1. CoFeMn₄Ni₂ in Pmmm, #47, (1,1) superlattice: PBEsol (remark: doubtful) theoretical density 9.091 g cm⁻³, mean NN distance 2.424 Å, lattice parameter a 2.428 Å, lattice constant b 4.857 Å, unit-cell edge length c 6.998 Å, mean separation ⟨d⟩ between iron and its 12 closest neighbors 2.445 Å
2. Co₂P₂Ti in P-3m1, #164: r2SCAN lattice parameter a 3.593 Å, unit-cell edge length c 5.732 Å, theoretical density 5.899 g cm⁻³, mean NN distance 2.231 Å, mean separation ⟨d⟩ between phosphorus and its 4 closest neighbors 2.163 Å
3. Sc₂Se₃, 2D sheet, untwisted bilayer, Se over a subsurface Se site of the other layer: r2SCAN ionization potential 6.7 eV
4. bcc Mo: r2SCAN volume per atom 16 Å3/atom [experiment: volume 15.58 Å³/atom (diffraction)]